CaScSb (space group I4/mmm, #139) | PBEsol | bulk modulus: 53 GPa
InAlGa2Sb4 (space group Amm2, #38) | PBEsol | bulk modulus: 49 GPa
Ba2GeSe4 (space group Ama2, #40) | SevenNet-0 (machine-learned potential) | bulk modulus: 22 GPa
InGa2AlSb2As2 (space group Amm2, #38) | PET-MAD-S 1.6 (machine-learned potential) | bulk modulus: 54 GPa
HfGeO4 (space group P-421m) | PET-OMAD-S (machine-learned potential) | bulk modulus: 216 GPa; vs observed: HfGeO4 (I41/a): bulk modulus = 242 GPa (high-pressure angle-dispersive powder X-ray diffraction)
Ba2HfZrAu4Ga4 (space group Imm2, #44) | SevenNet-l3i5 (machine-learned potential) | bulk modulus: 61 GPa
Ag2ZrF6 (space group P-31m, #162) | HSE06 (remark: doubtful: the cell is unstable against strain in DFT) | bulk modulus: 49 GPa
Mn8B3C (space group P422, #89) | PBEsol | bulk modulus: 355 GPa